Simulation summary

Q: What does LAK give for Mo2RuRh3Si2 in I4mm?
A: The density of states within about 0.2 eV of the Fermi level is 0.443 states/eV per atom.

Q: What does HSE give for rhombohedral GaAl$_6$P$_7$ in R3m, no. 160?
A: The mean electron mass is 0.32 electron masses.

Task: estimate the BEEF-vdW result for CdI2-type SiS2 in P-3m1 (+0.5% uniaxial strain along [11-20]).
Answer: energy relative to the unstrained cell 0.234 meV/atom and uniaxial stress, positive in tension 0.853 GPa

Q: What does HSE give for tetragonal AgYSn$_2$ in P4/mmm, no. 123 (remark: doubtful)?
A: The mean Fermi velocity is 7.774 10⁵ m/s.

Task: estimate the MACE-MPA-0 (machine-learned potential) result for tetragonal NaAgGa$_2$Te$_4$ in I-4, no. 82 (remark: doubtful: the cell and its end members may not have kept one structure).
Answer: energy of mixing from AgGaTe2 and NaGaTe2 in the I-42d structure 19.82 meV/atom

Task: estimate the HSE result for tetragonal HfV$_3$Ru$_4$ in P4/mmm, no. 123 (remark: doubtful).
Answer: volume 14.4 Å³ per atom

Task: estimate the DD-r2SCANH result for rhombohedral potassium germyl in R3m, no. 160.
Answer: computed smallest direct gap 3.158 eV

Task: estimate the WC result for monoclinic HfTaVSi$_6$ in P2, no. 3.
Answer: volume 14.3 Å³ per atom

Q: What does r2SCAN-L give for CdI2-type titanium ditelluride?
A: The computed band gap is 0.00 eV.
As measured, it has a band gap of 0 eV (metallic, no gap).

Task: estimate the GGA-PBEsol result for orthorhombic NbRuIrCu in Pmmm, no. 47.
Answer: bulk modulus 271 GPa

Q: What does GGA-PBEsol give for orthorhombic TaNbP$_2$O$_{10}$ in Amm2, no. 38?
A: The bulk modulus is 125 GPa.

Task: estimate the HSE result for monoclinic CsVTe$_2$ in C2/c, no. 15.
Answer: net moment 0.50 μB per atom

Task: estimate the HSE result for MgPb4S5 in R-3m.
Answer: computed smallest direct gap 1.069 eV and hole mass (harmonic mean over directions) 0.187 m_e

Q: What does TPSS give for Ta2WN3 in R32?
A: The energy of formation is -0.84 eV per atom.

Task: estimate the PET-MAD-S 1.6 (machine-learned potential) result for orthorhombic Ca$_2$Au in Cmce, no. 64 (remark: doubtful: it relaxed to a cell whose proportions differ from the given one's by over 8%; without LO-TO splitting).
Answer: top optical phonon 172 cm⁻¹

Q: What does r2SCAN+D3(BJ) give for orthorhombic Sc$_3$InO$_4$Cl$_2$Br$_2$ in Fmm2, no. 42?
A: The mean electron mass is 0.78 electron masses.

Task: estimate the mBEEF result for monoclinic Cd$_2$Si$_2$PSb$_3$ in C2, no. 5.
Answer: mean electron mass 0.08 electron masses

Q: What does PET-OMat-S (machine-learned potential) give for Co3RuGeSi3 in R3?
A: The lowest optical phonon at the zone centre (negative if imaginary) is 143.9 cm⁻¹.

Q: What does r²SCAN give for rhombohedral CaPtCu$_2$ in R3m, no. 160 (with the lattice vectors of CaNiCu$_2$)?
A: The mean distance to the nearest neighbour is 2.512 Å and the mean distance from the Pt site to its 7 nearest neighbours is 2.565 Å.

Q: What does GW (G₀W₀@r2SCAN) give for hexagonal CsZnP in P6$_3$/mmc, no. 194?
A: The computed band gap is 1.26 eV.

Q: What does PET-OMAD-S (machine-learned potential) give for rhombohedral ordered Mg$_{0.5}$Cd$_{0.5}$O in R-3m, no. 166 ((0001) plane strained biaxially by +1.6%)?
A: The energy relative to the unstrained cell is 4.509 meV/atom and the mean in-plane stress, positive in tension is 3.877 GPa.

Q: What does GGA-PBEsol give for HfTi2Fe in Immm?
A: The volume is 15.6 Å³ per atom.

Task: estimate the LDA (VWN) result for trigonal ZrSiC$_2$ in P3m1, no. 156.
Answer: hole mass (harmonic mean over directions) 0.356 m_e

Task: estimate the r²SCAN result for trigonal ordered Sn$_{0.5}$Ge$_{1.5}$C in P3m1, no. 156 ((0001) plane strained biaxially by +0.8%).
Answer: density of states within about 0.2 eV of the Fermi level 0.112 states/eV per atom, energy relative to the unstrained cell 1.511 meV/atom and mean in-plane stress, positive in tension 1.824 GPa

Task: estimate the GGA-PBEsol result for orthorhombic ZnIn$_2$SnN$_4$ in Pmm2, no. 25.
Answer: bulk modulus 137 GPa

Q: What does PBEsol+DMFT give for tetragonal Ti$_2$AlSi in P4/mmm, no. 123?
A: The largest lasting moment of a d shell in the paramagnet is 0.156 μB, the largest instantaneous moment of a d shell is 1.636 μB and the mass enhancement of the quasiparticles is 1.194.

Q: What does HSE give for tetragonal LaEuPo$_2$ in P4/mmm, no. 123 (remark: without LO-TO splitting)?
A: The top optical phonon is 121 cm⁻¹.

Q: What does CAM-B3LYP give for Pb4CdSTe4 in R-3m?
A: The computed band gap is 3.03 eV.

Q: What does HSE give for rock-salt zirconium mononitride?
A: The volume is 11.9 Å³ per atom.
Measurements on ZrN (Fm-3m) find a volume of 11.99 Å³/atom (diffraction).

Q: What does MS-B86bl give for trigonal Ba$_4$Ga$_3$Si$_5$ in P3m1, no. 156?
A: The volume is 26.6 Å³ per atom.

Q: What does r2SCAN+rVV10 give for Cs2KNaOAt2 in Immm?
A: The energy of formation is -1.51 eV per atom.

Task: estimate the BLYP+U result for NaBiSe2 in R-3m.
Answer: computed smallest direct gap 1.232 eV